DFT results

Task: estimate the HSE06 hybrid DFT result for cubic PdRuSb [F-43m].
Answer: volume 18.2 Å³ per atom

In the lab, unstrained Ba2O3Zn (C2/c) shows a volume of 17.36 Å³/atom (diffraction).
Q: What does PET-OMat-S (machine-learned potential) give for orthorhombic Ba2O3Zn [Immm] (uniaxial strain ∥ [100]: +1%)?
A: The volume is 18.4 Å³ per atom.

Q: What does r2SCAN meta-GGA give for monoclinic Hg2KPb2Rb3 [Pm]?
A: The volume is 42.0 Å³ per atom.

Q: What does HSE06 hybrid DFT give for hexagonal CaO3Pd [P63/mmc] (external pressure of 4 GPa)?
A: The volume is 12.2 Å³ per atom.

Task: estimate the DFT (PBEsol) result for Ti2N2O [C2/m].
Answer: volume 9.7 Å³ per atom

Task: estimate the DFT (PBEsol) result for In4GaP3As2 [Imm2] (+1% biaxial strain in the (001) plane).
Answer: volume 25.5 Å³ per atom

Q: What does DFT (PBEsol) give for tetragonal Ba2Mn3O2Sb2 [I4/mmm]?
A: The volume is 19.4 Å³ per atom.

Task: estimate the r2SCAN meta-GGA result for trigonal CN3Nb3Ti [P3m1] (uniaxial strain ∥ [11-20]: -1.2%).
Answer: volume 10.7 Å³ per atom

Q: What does DFT-LDA give for Mg4IrCu3 [P4/mmm]?
A: The volume is 14.2 Å³ per atom.

Q: What does BEEF-vdW give for tetragonal Sc2ZnZr [P4/mmm]?
A: The volume is 21.3 Å³ per atom.

Task: estimate the HSE06 hybrid DFT result for BaSrCa2Bi2O [I4mm].
Answer: volume 30.3 Å³ per atom

Q: What does SCAN+rVV10 give for tetragonal Cr2O8PbSr [I-4m2]?
A: The volume is 15.3 Å³ per atom.

Q: What does HSE06 hybrid DFT give for Hf3Ta4TiSi4 [Amm2] (+1% biaxial strain in the (001) plane)?
A: The volume is 17.0 Å³ per atom.

Task: estimate the DFT (PBEsol) result for hexagonal AlMnNb [P63/mmc] (ferromagnetic (11-20) sheets with alternating magnetization).
Answer: volume 14.6 Å³ per atom

Q: What does HSE06 hybrid DFT give for tetragonal Al4Cu3La2Mg [P-4m2] ((100) plane strained biaxially by -2.4%)?
A: The volume is 19.6 Å³ per atom.

Q: What does DFT (PBEsol) give for rhombohedral CdPb4S2Se3 [R3m] (external pressure of 2 GPa)?
A: The volume is 25.2 Å³ per atom.

Experiment gives NbS (P-6m2) a volume of 15.55 Å³/atom (diffraction).
Task: estimate the OFR2 result for NbS [P-6m2].
Answer: volume 15.4 Å³ per atom

Task: estimate the r2SCAN meta-GGA result for orthorhombic Al3Hf4Ti [Fmmm] ((001) plane strained biaxially by +3%).
Answer: volume 19.4 Å³ per atom

Task: estimate the rev-vdW-DF2 result for orthorhombic MoNbTe4 [Amm2] (uniaxial strain ∥ [100]: -0.8%).
Answer: volume 25.9 Å³ per atom

Q: What does DFT (PBEsol) give for orthorhombic Ag4Pt3Sr2 [Fmmm]?
A: The volume is 19.7 Å³ per atom.

Task: estimate the MS-B86bl result for MgCd3SeSTe2 [Cm].
Answer: volume 30.8 Å³ per atom

Q: What does r2SCAN meta-GGA give for monoclinic Al2F8Hf [C2/m] ((010) plane strained biaxially by -1%)?
A: The volume is 13.0 Å³ per atom.

Q: What does r2SCAN+D3(BJ) give for trigonal S2Se4TiW2 [P3m1] (uniaxial strain ∥ [11-20]: -2.4%)?
A: The volume is 20.2 Å³ per atom.

Task: estimate the DFT (PBEsol) result for tetragonal Pt8Zr [I4/mmm].
Answer: volume 15.4 Å³ per atom

In experiments on F5Nb (C2/m) at ambient pressure, the volume is 14.72 Å³/atom (diffraction).
Q: What does PET-OMAD-S+D3(BJ) (machine-learned potential) give for tetragonal F5Nb [P4/n] (external pressure of 4.5 GPa)?
A: The volume is 11.7 Å³ per atom.

As measured, Pt (Fm-3m) has a volume of 15.08 Å³/atom (diffraction).
Task: estimate the SevenNet-l3i5 (machine-learned potential) result for Pt.
Answer: volume 15.7 Å³ per atom

Q: What does DFT (PBEsol) give for orthorhombic Ba2Lu2S5 [Ima2]?
A: The volume is 28.4 Å³ per atom.

Experimentally, Fe (Im-3m) has a volume of 11.77 Å³/atom (300 K, diffraction).
Task: estimate the SevenNet-l3i5 (machine-learned potential) result for bcc Fe.
Answer: volume 11.5 Å³ per atom

Q: What does SG4 give for monoclinic BiCoTi3 [P21/m]?
A: The volume is 17.4 Å³ per atom.

Task: estimate the DFT (PBEsol) result for monoclinic Cd2In3TiZn [C2/m].
Answer: volume 21.4 Å³ per atom

Q: What does DFT-LDA give for AsSF [P21]?
A: The volume is 16.4 Å³ per atom.

Task: estimate the r2SCANh result for monoclinic Cu2GeS2Se [Cc].
Answer: volume 19.2 Å³ per atom